* Si3CGe2 (I-4m2), neutral C-on-Si antisite (next to 4 Ge), 30-atom cell, from the pure elements: DFT-PBEsol formation energy 1.15 eV
* quartz (silicon(IV) oxide) (P3₂21), (0001)-oriented surface, film 9.1 angstroms in thickness: DFT-PBEsol electron affinity 4.69 eV; vs experiment: SiO2 (amorphous): electron affinity = 0.9 eV (298 K)
* RhMnS4 (P21/c), (010) surface, 11.0 Å film: vdW-DF-C09 (remark: doubtful) calculated Eg (direct) 0.279 eV
* Ga₄AlP₅ (Cm), neutral Pᵢ, supercell of 30 atoms: DFT (LDA) (remark: doubtful) net μ_spin per cell 0.158 μB, highest spin moment of any atom 0.051 μB
* bismuth oxytelluride (I4/mmm), (101)-oriented surface, film 11.4 angstroms in thickness: PBE+D4 (remark: doubtful: it includes the strain energy of another functional's geometry) surface energy σ 0.74 J m-2
* ThHf₂O₆ (P3̄1m), neutral V_O, 27-atom cell, chemical potentials of the pure elements: DFT-PBEsol formation energy 6.83 eV
* L11 NiCu, (112̄0)-oriented surface, film 7.5 angstroms in thickness: revPBE calculated bandgap energy 0.00 eV
* Cs2Pb2BrCl5 (I4/mmm): DFT (LDA) electron effective mass m* 0.22 mₑ
* chalcopyrite CuGaSe2 (I-42d): SevenNet-l3i5 (machine-learned potential) V/N 22.6 Å³/atom; vs experiment: volume = 21.76 Å³/atom (293 K, diffraction)
* Cu₂NI (C2), (100)-oriented surface, film 7.0 angstroms in thickness: RPBE electron work function 5.51 eV
* 2H-vanadium(IV) sulfide: PBE+D3(BJ) density of states within about 0.2 eV of the Fermi energy 0.451 states/eV per atom, spin polarisation near the Fermi level -35.37 %, highest spin moment of any atom 0.720 μB
* GeSiO₄ (C222₁), (110)-oriented surface, film 10.0 angstroms in thickness: DFT-PBEsol IP 8.08 eV